{"compound": "Ga3AsSb2", "space_group": "#156", "system": "Ge substitutional on Sb (site 2 of 2), Ge doping level: 25%", "method": "PBE", "remark": "doubtful", "density of electronic states g(E) within roughly 0.4 eV on either side of the Fermi level [states/eV per atom]": 0.217}
{"compound": "Au", "space_group": "Fm-3m", "system": "neutral C interstitial, 27-atom cell", "method": "PBEsol", "remark": "doubtful: the k-mesh, or the interpolation on it, may be too coarse", "density of electronic states g(E) within roughly 0.4 eV on either side of the Fermi level [states/eV per atom]": 0.327}
{"compound": "SnGe6Si3", "space_group": "#160", "system": "Ga substitutional on Ge (site 3 of 6), 1 out of 18", "method": "r2SCAN", "density of electronic states g(E) within roughly 0.4 eV on either side of the Fermi level [states/eV per atom]": 0.098}
{"compound": "hafnium zirconium nitride (Hf2Zr3N5)", "space_group": "#12", "method": "PBE", "density of electronic states g(E) within roughly 0.4 eV on either side of the Fermi level [states/eV per atom]": 0.328}
{"compound": "ZrHf5C3N3", "space_group": "#8", "method": "PBE", "density of electronic states g(E) within roughly 0.4 eV on either side of the Fermi level [states/eV per atom]": 0.265}
{"compound": "body-centered cubic Sr", "method": "PBE", "density of electronic states g(E) within roughly 0.4 eV on either side of the Fermi level [states/eV per atom]": 1.062, "(ρλ)_avg over directions [10⁻¹⁶ Ω m²]": 35.65}
{"compound": "iron niobium selenide (FeNbSe4)", "space_group": "#187", "system": "Ni substitutional on Fe, 1 out of 4", "method": "rev-vdW-DF2", "density of electronic states g(E) within roughly 0.4 eV on either side of the Fermi level [states/eV per atom]": 0.703, "spin polarization near the Fermi level [%]": -15.77, "cell spin magnetic moment [μ_B]": 4.572, "largest local magnetic moment (spin contribution) [μ_B]": 1.571}
{"compound": "Al2InN2P", "space_group": "#156", "system": "neutral P vacancy defect, supercell size: 24 atoms", "method": "LAK", "density of electronic states g(E) within roughly 0.4 eV on either side of the Fermi level [states/eV per atom]": 0.116}
{"compound": "ZrWC", "space_group": "P3m1", "system": "neutral H interstitial, 27-atom cell", "method": "PBE", "density of electronic states g(E) within roughly 0.4 eV on either side of the Fermi level [states/eV per atom]": 0.499}
{"compound": "rock-salt NiO", "method": "WC", "remark": "not the ground state", "density of electronic states g(E) within roughly 0.4 eV on either side of the Fermi level [states/eV per atom]": 0.930, "spin polarization near the Fermi level [%]": -3.80, "largest local magnetic moment (spin contribution) [μ_B]": 0.113, "measured": "ordered moment 1.94 μB (for Ni, at 2 K, by neutron diffraction, on a powder)"}
{"compound": "MoHfS3Te", "space_group": "#156", "system": "neutral S vacancy defect (site 3 of 3), supercell size: 24 atoms", "method": "PBE", "remark": "doubtful: the average over energy may be far from the value at the Fermi level itself, and can even change the other way", "density of electronic states g(E) within roughly 0.4 eV on either side of the Fermi level [states/eV per atom]": 0.347}
{"compound": "Mg2Hg intermetallic", "space_group": "#62", "method": "PBEsol", "density of electronic states g(E) within roughly 0.4 eV on either side of the Fermi level [states/eV per atom]": 0.343}
{"compound": "TaV4Cr intermetallic", "space_group": "#216", "system": "Nb substitutional on Ta, 1 out of 4", "method": "PBE", "density of electronic states g(E) within roughly 0.4 eV on either side of the Fermi level [states/eV per atom]": 0.761}
{"compound": "Mg2AsH", "space_group": "P4/mmm", "system": "Se substituting for As, 1 in 8", "method": "r2SCAN", "density of electronic states g(E) within roughly 0.4 eV on either side of the Fermi level [states/eV per atom]": 0.063}
{"compound": "Hf3NbN4", "space_group": "Pm-3m", "system": "O substituting for N (next to 6 Hf), 1 in 16", "method": "LDA", "density of electronic states g(E) within roughly 0.4 eV on either side of the Fermi level [states/eV per atom]": 0.371}
{"compound": "titanium iridium silicide (TiIrSi2)", "space_group": "#11", "method": "TPSS", "density of electronic states g(E) within roughly 0.4 eV on either side of the Fermi level [states/eV per atom]": 0.539}
{"compound": "Ti4CN3", "space_group": "#123", "method": "PBE", "density of electronic states g(E) within roughly 0.4 eV on either side of the Fermi level [states/eV per atom]": 0.378}
{"compound": "Ti2HgSn intermetallic", "space_group": "#47", "system": "Bi substitutional on Sn, Bi doping level: 25%", "method": "r2SCAN", "density of electronic states g(E) within roughly 0.4 eV on either side of the Fermi level [states/eV per atom]": 0.725}
{"compound": "In5NAs4", "space_group": "Cm", "method": "LDA", "density of electronic states g(E) within roughly 0.4 eV on either side of the Fermi level [states/eV per atom]": 0.099}
{"compound": "scandium gallium aluminum carbide (Sc6GaAlC2)", "space_group": "#123", "system": "neutral Ga self-interstitial, supercell size: 30 atoms", "method": "optB88-vdW", "density of electronic states g(E) within roughly 0.4 eV on either side of the Fermi level [states/eV per atom]": 0.337}
{"compound": "YAl2 intermetallic", "space_group": "#141", "method": "LAK", "remark": "doubtful", "density of electronic states g(E) within roughly 0.4 eV on either side of the Fermi level [states/eV per atom]": 0.444}
{"compound": "bismuth ruthenium oxide (BiRuO3)", "space_group": "#161", "system": "Sn substitutional on Bi, 1 out of 6", "method": "RPBE", "remark": "doubtful", "density of electronic states g(E) within roughly 0.4 eV on either side of the Fermi level [states/eV per atom]": 0.577}
{"compound": "iron tin silicide (Fe2SnSi)", "space_group": "#187", "method": "PBEsol", "density of electronic states g(E) within roughly 0.4 eV on either side of the Fermi level [states/eV per atom]": 0.862, "spin polarization near the Fermi level [%]": -52.54, "largest local magnetic moment (spin contribution) [μ_B]": 1.365}
{"compound": "chromium niobium sulfide (CrNbS4)", "space_group": "#187", "method": "r2SCAN", "remark": "doubtful: a missing or small moment may come from starting with too little spin, or none", "density of electronic states g(E) within roughly 0.4 eV on either side of the Fermi level [states/eV per atom]": 0.469}
{"compound": "hafnium titanium nitride (HfTi4N5)", "space_group": "#12", "method": "LAK", "density of electronic states g(E) within roughly 0.4 eV on either side of the Fermi level [states/eV per atom]": 0.405}
{"compound": "NbWS4", "space_group": "Pmmn", "system": "neutral W-on-Nb antisite, 24-atom cell", "method": "GFN1-xTB (tight binding)", "remark": "doubtful: it relaxed to a cell whose proportions differ from the given one's by over 8%", "density of electronic states g(E) within roughly 0.4 eV on either side of the Fermi level [states/eV per atom]": 0.474}
{"compound": "TaTiAl6", "space_group": "P-6m2", "method": "PBE", "density of electronic states g(E) within roughly 0.4 eV on either side of the Fermi level [states/eV per atom]": 0.558}
{"compound": "Cd4Se3S", "space_group": "#221", "system": "In substitutional on Cd (next to 6 Se), In doping level: 25%", "method": "PBEsol", "density of electronic states g(E) within roughly 0.4 eV on either side of the Fermi level [states/eV per atom]": 0.132}
{"compound": "CuSc2S3Se", "space_group": "#187", "system": "Sb substitutional on Se, 1 out of 4", "method": "LDA", "density of electronic states g(E) within roughly 0.4 eV on either side of the Fermi level [states/eV per atom]": 0.453, "cell spin magnetic moment [μ_B]": 0.000, "largest local magnetic moment (spin contribution) [μ_B]": 0.000}
{"compound": "B2 MnNi", "method": "PBEsol", "density of electronic states g(E) within roughly 0.4 eV on either side of the Fermi level [states/eV per atom]": 0.801, "spin polarization near the Fermi level [%]": -39.38, "largest local magnetic moment (spin contribution) [μ_B]": 3.328}
{"compound": "hafnium zirconium nitride (Hf5ZrN6)", "space_group": "#10", "system": "neutral Hf vacancy defect (site 1 of 3), supercell size: 24 atoms", "method": "PBEsol", "density of electronic states g(E) within roughly 0.4 eV on either side of the Fermi level [states/eV per atom]": 0.249}
{"compound": "Ru2Al3 intermetallic", "space_group": "#139", "method": "optB88-vdW", "density of electronic states g(E) within roughly 0.4 eV on either side of the Fermi level [states/eV per atom]": 0.306}